Simulation summary

compound & space group & system & method & remark & E$_{vac}$ − E$_{VBM}$ [eV] & lab value \\
\hline
ilmenite-type LiTaO$_3$ & - & (11$\bar{2}$0) facet, 5.3 Å film & HSE06@PBE & - & 8.2 & - \\
ZnTe & - & (110) facet, 4.3 Å film & SCAN & - & 5.5 & ionisation energy 5.76 eV ((110) face) \\
InNbO4 & P2/c & (001) surface, 5.2 Å film & PW91 & - & 7.0 & - \\
AgSO3F & C2/m & sheet, 2 layers & HSE06@PBE & - & 8.1 & - \\
trigonal MgAl$_2$H$_8$ & P$\bar{3}$m1, #164 & two-dimensional crystal, 1 layer & PBE+D3(BJ) & - & 7.8 & - \\
MgZr2O5 & Cmcm & (001) surface, 15.6 Å film & GGA-PBEsol & - & 5.4 & - \\
monoclinic InGaAlN$_3$ & Cm, #8 & (010) facet, 9.8 Å film & GGA-PBEsol & - & 5.3 & - \\
AlSb & F-43m & (110) surface, 8.7 Å film & GGA-PBEsol & - & 4.9 & ionisation energy 5.15 eV (single crystal, (110) face, photoelectric threshold) \\
GeSi4 & C2/m & (100) surface, 5.6 Å film, hydrogen-capped & GGA-PBE & - & 5.1 & - \\
tetragonal Bi$_2$O$_2$Se & I4/mmm, #139 & (101) facet, 7.4 Å film & r²SCAN+D4 & - & 4.9 & Bi2O2Se (I4/mmm): ionisation energy 5.1 eV (n-type, valence band level) \\
chalcopyrite CuInSe$_2$ & I$\bar{4}$2d, #122 & (110) facet, 6.2 Å film & LDA & - & 5.2 & CuInSe2 (I-42d): ionisation energy 5.65 eV (single crystal, (011) face, photoelectron spectroscopy) \\
trigonal In$_2$NAs & P3m1, #156 & (11$\bar{2}$0) facet, 3.9 Å film & GGA-PBE & - & 5.0 & - \\
Rb3Bi & - & (0001) film, about 12 Å thick & LDA & - & 2.4 & - \\
rhombohedral MgZnO$_2$ & R3m, #160 & (11$\bar{2}$0) facet, 4.9 Å film & GGA-PBEsol & - & 5.5 & - \\
zinc blende GaN & F$\bar{4}$3m, #216 & (110) facet, 7.9 Å film & LDA & - & 6.0 & GaN (P63mc): ionisation energy 7.5 eV (p-type; sum of electron affinity and band gap) \\
orthorhombic HfGeTe$_4$ & Cmc2$_1$, #36 & (110) facet, 7.7 Å film & PBE0@PBE & - & 5.5 & - \\
rhombohedral SnBiSbTe$_4$ & R3m, #160 & two-dimensional crystal, 2 layers & rev-vdW-DF2 & doubtful & 5.0 & - \\
Sr$_2$PdO$_3$ & - & (001) slab, about 13 Å thick, with Ca for the outermost Sr & optB88-vdW & - & 3.6 & - \\
monoclinic InScO$_3$ & C2/m, #12 & (100) facet, 5.7 Å film & GGA-PBEsol & - & 6.2 & - \\
MgSnSSe & R3m & (11-20) surface, 5.9 Å film & LDA & - & 5.1 & - \\
Al5P2As3 & R3m & (11-20) surface, 8.0 Å film & RPBE & - & 5.4 & - \\
3C-SiC & F-43m & (110) surface, 12.3 Å film, hydrogen-capped & GGA-PBE & - & 5.1 & - \\
rock salt ScN & Fm$\bar{3}$m, #225 & (001) facet, 13.6 Å film & GGA-PBE & - & 3.6 & - \\
orthorhombic Ge$_2$N$_2$O & Cmc2$_1$, #36 & (010) facet, 11.7 Å film & WC & - & 6.6 & - \\